Computed values

compound	symmetry	system	experiment	theory	remark	work function [eV]
(100) gamma′-Cu3Al surface	-	6.3 Å thick	-	GGA-PBEsol	-	4.84
(110) B19 TiAu surface	-	7.3 Å thick	-	RPBE	-	3.85
(110) Cr surface	No. 229	6.0 Å thick	Cr (Im-3m): work function = 4.5 eV (approximate)	GGA-PBEsol	doubtful	4.99
(001) CoP surface	No. 62	8.2 Å thick	-	revPBE	-	4.98
BaSi	-	(100) thin film, thickness ≈ 7 Å, Sr substituted for the outermost Ba	-	GGA-PBEsol	-	3.40
(11-20) δ-WN surface	-	8.5 Å thick	WN (phase not stated): work function = 5 eV	GGA-PBEsol	-	4.57
Ge3H	-	atomically thin sheet	-	DFT-LDA	-	4.49
(001) tetragonal MoSi2 surface	-	11.7 Å thick	MoSi2 (I4/mmm): work function = 4.73 eV	DFT-LDA	-	4.60
GaSe	-	neutral Va_Ga in a sheet, simulation box of 36 atoms	-	GGA-PBE	-	5.62
(100) ZrTiN2 surface	No. 59	9.3 Å thick	-	GGA-PBEsol	-	3.58
1T-TiSe2	-	atomically thin sheet, 4-layer	-	PBE+D3(BJ)	-	5.34
3R-NbS2	R3m	sheet, 3 layers	-	r2SCAN+D3(BJ)	-	6.27
eta-AuSn4	Ccce	(001) surface, 13.1 Å film	-	PW91	-	4.16
(010) NaLaAg2Zn2 surface	No. 8	4.7 Å thick	-	GGA-PBE	-	3.02
(010) WMoGeSi3 surface	No. 38	4.6 Å thick	-	GGA-PBEsol	-	4.52
(10-11) Fe2Ni surface	No. 164	9.9 Å thick	-	GGA-PBE	-	4.65
(10-10) W2AlN surface	No. 194	12.3 Å thick	-	GGA-PBEsol	-	4.28
(0001) Lu surface	No. 194	8.0 Å thick	Lu (P63/mmc): work function = 3.3 eV (experimental value quoted from Michaelson's 1977 compilation)	r2SCAN+D3(BJ)	-	3.38
(010) WIrO4 surface	No. 65	10.1 Å thick	-	GGA-PBE	-	4.77
Au	-	(111) thin film, thickness ≈ 7 Å, Fe substituted for the outermost Au	-	revPBE	-	4.01
NbWS2Te2	No. 8	atomically thin sheet, 1 ML	-	rev-vdW-DF2	doubtful	5.00
(100) TiSi2-type TiGe2 surface	-	3.8 Å thick	-	RPBE	-	3.99
VSi2	-	(001) thin film, thickness ≈ 10 Å	-	rVV10	-	4.32
MnPdGe	-	(10-10) thin film, thickness ≈ 10 Å	-	GGA-PBEsol	-	4.55